Computed values

In the lab, PbTe (Fm-3m) at ambient pressure shows a volume of 33.36 Å³/atom (120 K, diffraction). At the DFT-LDA level, rock-salt PbTe (Fm$\bar{3}$m, No. 225) (at a pressure of 2 GPa) shows a cell volume per atom of 30.9 Å³ per atom.
According to DFT-LDA, cubic Rb$_4$MoS$_4$ (P$\bar{4}$3m, No. 215) (remark: doubtful: it includes the strain energy of another functional's geometry) has an E$_f$ of -0.93 eV per atom.
According to r2SCAN meta-GGA, triclinic NaCrMn$_3$O$_8$ (P$\bar{1}$, No. 2) (remark: doubtful) has a conduction-band effective mass of 1.23 m₀.
According to DFT-LDA, Ti6CN5 (P2/m) (+3.38% shear strain between [010] and [100]) has an average DOS within approximately ±0.4 eV of the Fermi level of 0.375 states/eV per atom.
According to revPBE+D3(BJ), 1T-SnSe2 (P-3m1) (+2.4% biaxial strain in the (0001) plane) has an E(ε) − E(0) of 9.164 meV atom⁻¹ and an average in-plane stress (σ$_{xx}$ + σ$_{yy}$)/2 (tensile > 0) of 2.373 GPa.
At the SCAN level, monoclinic GeSi$_3$ (Cm, No. 8) shows a hole effective mass m$_h$* harmonically averaged over directions of 0.276 m₀.
According to rSCAN, Hf3AlC (Pm-3m) has a cell volume per atom of 17.5 Å³ per atom.
Measurements on Fe (Im-3m) find a volume of 11.78 Å³/atom (298 K, diffraction). According to CHGNet 0.3.0 (machine-learned potential), α-Fe has a cell volume per atom of 11.5 Å³ per atom.
At the DFT (PBE) level, orthorhombic Mn$_3$CoNi$_2$P$_3$ (Amm2, No. 38) shows a cell volume per atom of 11.5 Å³ per atom.
At the DFT (PBE) level, a sheet of Bi2Te3 (-1% biaxial strain in its plane) shows an E(ε) − E(0) of 1.568 meV atom⁻¹ and an average in-plane stress σ$_{2D}$ (+ tensile, − compressive) of -0.695 N/m.
At the HSE06 hybrid DFT level, orthorhombic GeBi$_2$SeTe$_3$ (Imm2, No. 44) shows a calculated band gap of 0.20 eV.
At the HSE06@PBE level, orthorhombic Sn$_2$S$_3$Se (Imm2, No. 44) (+2.4% uniaxial deformation along [100], cell otherwise fixed) shows a calculated band gap of 1.62 eV.
At the SCAN level, LaIrSi3 (I4mm) (-2.25% biaxial strain in the (110) plane, other dimensions held) shows an average DOS within approximately ±0.2 eV of the Fermi level of 0.299 states/eV per atom.
At the DFT-LDA level, monoclinic InAlN$_2$ (Cm, No. 8) (+3% uniaxial deformation along [100], cell otherwise fixed) (remark: doubtful) shows a hole effective mass m$_h$* harmonically averaged over directions of 0.466 m₀.
In experiments on WS2 (single layer, P63/mmc), the hole mass is 0.39 m_e (monolayer, film, 300 K, parabolic fit of ARPES bands). According to GFN1-xTB (tight binding), hexagonal WS$_2$ (P6$_3$/mmc, No. 194) (uniaxial strain ∥ [1$\bar{1}$00]: -1.5%) has a hole effective mass m$_h$* harmonically averaged over directions of 0.663 m₀, an E(ε) − E(0) of 2.447 meV atom⁻¹ and a uniaxial stress (tension positive) of -3.092 GPa.
At the r2SCAN meta-GGA level, hexagonal Fe$_6$GaBi (P$\bar{6}$m2, No. 187) (without spin polarization) shows an average DOS within approximately ±0.2 eV of the Fermi level of 2.474 states/eV per atom and an energy relative to the ferromagnetically initialized state of 1049 meV per Fe atom.
At the HSE06@PBE level, orthorhombic Cd$_3$Se$_2$Te (Imm2, No. 44) shows a calculated band gap of 1.11 eV.
At the r2SCAN meta-GGA level, trigonal Pt$_3$SSe$_5$ (P3m1, No. 156) shows an average DOS within approximately ±0.2 eV of the Fermi level of 0.151 states/eV per atom.
At the r2SCAN meta-GGA level, Nb3VO8 (Cmmm) (remark: not the ground state) shows a cell volume per atom of 11.5 Å³ per atom.
According to PBE+D3(BJ), trigonal NbMoS$_3$Se (P3m1, No. 156) (remark: doubtful) has an average DOS within approximately ±0.4 eV of the Fermi level of 0.368 states/eV per atom.
According to optB88-vdW, monoclinic VCl$_2$ (C2/m, No. 12) (ε$_{biax}$ = +1.5% in the (001) plane) has a highest spin moment of any atom of 2.543 Bohr magnetons.
According to SCAN, tetragonal Nb$_5$Si$_3$ (I4/mcm, No. 140) (ε$_{biax}$ = +1% in the (001) plane) has an average DOS within approximately ±0.4 eV of the Fermi level of 0.388 states/eV per atom.
At the DFT (PBEsol) level, trigonal BiSbTe (P3m1, No. 156) shows a cell volume per atom of 32.2 Å³ per atom.
According to DFT (PBE), rhombohedral MgHgS$_2$ (R3m, No. 160) has a hole effective mass m$_h$* harmonically averaged over directions of 0.306 m₀, a modulus of rigidity (Hill average) of 17.32 GPa, an E$_{VRH}$ of 46.83 GPa, a single-crystal elastic constant C11 of 82.87 GPa and a single-crystal elastic constant C12 of 42.19 GPa.
At the DFT (PBE) level, trigonal MgCd$_3$Zn$_2$S$_6$ (P3m1, No. 156) (ε$_{biax}$ = -2% in the (0001) plane) shows a cell volume per atom of 23.0 Å³ per atom.
According to DFT (PBEsol), tetragonal BaFCl (P4/nmm, No. 129) (ε$_{biax}$ = +2.25% in the (001) plane) has a conduction-band effective mass of 0.55 m₀.
At the DFT (PBE) level, orthorhombic TaW$_2$ (Fmmm, No. 69) (ε$_{biax}$ = +1.2% in the (001) plane) (remark: without LO-TO splitting) shows an ω$_{max}$(Γ) of 188 cm⁻¹.
At the DFT (PBE) level, tetragonal PbCl$_2$ (P4$_2$/mnm, No. 136) shows a conduction-band effective mass of 0.63 m₀.
At the PET-MAD-S 1.6 (machine-learned potential) level, monoclinic In$_4$PAs$_3$ (Pc, No. 7) shows an E$_f$ of -0.38 eV per atom.
According to DFT-LDA, trigonal Sn$_4$S$_5$Se$_3$ (P3m1, No. 156) (ε$_{biax}$ = +3% in the (0001) plane) has a hole effective mass m$_h$* harmonically averaged over directions of 0.660 m₀, an E(ε) − E(0) of 17.13 meV atom⁻¹ and an average in-plane stress (σ$_{xx}$ + σ$_{yy}$)/2 (tensile > 0) of 3.834 GPa.
At the PET-MAD-S 1.6 (machine-learned potential) level, TiMoP (Pmn21) (+2.4% biaxial strain in the (001) plane, other dimensions held) shows an E(ε) − E(0) of 18.70 meV atom⁻¹ and an average in-plane stress (σ$_{xx}$ + σ$_{yy}$)/2 (tensile > 0) of 9.891 GPa.
According to DFT (PBE), C14 HfFe$_2$ (P6$_3$/mmc, No. 194) (uniaxial strain ∥ [0001]: +0.75%) (remark: doubtful) has an average DOS within approximately ±0.4 eV of the Fermi level of 0.869 states/eV per atom.